First-principles data

HSE06+D3 gives a sheet of ZrTeS4 (space group P2/m) (3 layers) an IP of 6.24 eV.

LDA gives an atomically thin sheet of ZrS₂ (space group R-3m) (3-layer-thick film) an IP of 6.44 eV. Experiment gives ZrS2 (P-3m1) an ionisation energy of 6.9 eV (single crystal, (001) face, photoemission threshold).